According to HSE06, magnesium tin tantalum nitride (Mg3SnTaN5) (C2/m, No. 12) has a calculated band-gap energy of 2.5 eV.
According to r²SCAN+rVV10, potassium bismuth cadmium oxide (KBiCdO4) (P2/m, No. 10) (NSP calculation) has a density of 6.77 g/cm^3 and a cohesive energy per atom of 3.52 eV/atom.
According to r²SCAN linear response, mean field, cesium iron oxide (CsFeO2) (P2_12_12_1, No. 19) has a mean-field T_N from linear-response exchange constants of 1652 K.
According to PBE+U, CoMn2F6 (C2/m) (remark: the magnetic order is undecided) has a net magnetization of 0.8 μB per atom.
According to r2SCAN, NaMnGeF7 (Pnn2) has a formation energy per atom of -2.8 eV/atom.
At the r²SCANh level, Ba2CdS3 (Pnma) shows a net magnetization of 0.0 μB per atom.
At the r2SCAN level, lithium silver chloride (Li4AgCl5) (C2/m, No. 12) shows a density of 2.91 g/cm^3, an E_hull (compound itself excluded from the hull) of 16 meV/atom and a cohesive energy per atom of 3.34 eV/atom.
According to r2SCAN, LaOF (F-43m) has a formation energy per atom of -3.6 eV/atom. Experiment gives LaOF (R-3m) a formation enthalpy of -1211 kJ/mol (powder, 298 K, oxide melt drop solution calorimetry).